DFT results

Q: What does optB88-vdW give for rhombohedral Sn2Si2Ge (space group R3m, #160) (-1.6% strain applied along the [0001] axis)?
A: The calculated Eg is 0.00 eV.

Q: What does PBEsol give for hexagonal LaCuSb (space group P6_3/mmc, #194)?
A: The calculated Eg is 0.00 eV.

Q: What does HSE06+D3(BJ) give for trigonal VSnS3Se (space group P3m1, #156)?
A: The calculated Eg is 0.00 eV.

Q: What does rev-vdW-DF2 give for wurtz-stannite Ag2ZnSiS4?
A: The calculated Eg is 1.27 eV.
When Ag2ZnSiS4 (Pc) is measured, the optical gap is 3.28 eV.

Q: What does r2SCAN give for KRb3Pt2H4 (space group P-4m2) (-1.6% uniaxial strain along [100])?
A: The calculated Eg is 2.13 eV.

Q: What does HISS give for rhombohedral TlBiS2 (space group R3m, #160)?
A: The calculated Eg is 1.39 eV.
Measurements on TlBiS2 (R-3m) find a band gap of 0.4 eV.

Q: What does r2SCAN-L give for trigonal Ba2MgSb2 (space group P-3m1, #164)?
A: The calculated Eg is 0.00 eV.

Task: estimate the vdW-DF-C09 result for orthorhombic CoPdAgIn (space group Pmmm, #47) (strained +3% in shear between [001] and [010]) (remark: doubtful: it relaxed to a cell whose proportions differ from the given one's by over 8%).
Answer: calculated Eg 0.00 eV

Task: estimate the PBEsol result for hexagonal AgNiP (space group P-6m2, #187).
Answer: calculated Eg 0.00 eV

Task: estimate the r2SCAN result for rhombohedral Cd3SnSeTe3 (space group R3m, #160).
Answer: calculated Eg 0.89 eV

Q: What does LDA give for MgAuZn2Se4 (space group I-42m) (+1.2% biaxial strain in the (001) plane)?
A: The calculated Eg is 0.00 eV.

Q: What does DD-r2SCANH give for tetragonal SrTaNO2 (space group P4mm, #99)?
A: The calculated Eg is 3.11 eV.
In experiments on SrTaNO2 (alloy, I4/mcm), the band gap is 2.2 eV.

Task: estimate the HSE06 result for cubic Na3SeO4F (space group P-43m, #215).
Answer: calculated Eg 6.18 eV

Task: estimate the PBEsol+DMFT result for hexagonal TaMoRu3Pt3 (space group P-6m2, #187).
Answer: calculated Eg 0.00 eV

Q: What does r2SCAN+SOC give for orthorhombic ZrVB4 (space group Immm, #71)?
A: The calculated Eg is 0.00 eV.

Task: estimate the HSE06 result for cubic Co2FeAl (space group Fm-3m, #225).
Answer: calculated Eg 0.00 eV

Task: estimate the r2SCAN result for trigonal MgPb2SSe2 (space group P-3m1, #164).
Answer: calculated Eg 0.83 eV

Task: estimate the HSE06 result for Cd2AsBr (space group I-42d).
Answer: calculated Eg 1.35 eV

Q: What does vdW-DF-cx give for monoclinic Nb4C2SeSTe2 (space group Cm, #8) ((100)-plane biaxial strain: +0.5%)?
A: The calculated Eg is 0.00 eV.

Q: What does LDA give for tetragonal CsLiZnS2 (space group I-4m2, #119)?
A: The calculated Eg is 2.75 eV.

Task: estimate the HSE06 result for tetragonal Fr2AgScBr2Cl4 (space group I4/mmm, #139).
Answer: calculated Eg 4.41 eV

Task: estimate the HISS result for rhombohedral Ag2NiO2 (space group R-3m, #166) (remark: doubtful: it relaxed to a cell whose proportions differ from the given one's by over 8%).
Answer: calculated Eg 0.00 eV
As measured, Ag2NiO2 (C2/m) has a band gap of 0 eV (a metal, no gap).

Task: estimate the r2SCAN result for Al2AsSb (space group R3m) (+3% uniaxial strain along [0001]).
Answer: calculated Eg 0.79 eV

Task: estimate the GLLB-SC result for orthorhombic Ba3CaTe4 (space group Cmmm, #65) (ε_biax = +2% in the (001) plane, all other strains zero).
Answer: calculated Eg 3.28 eV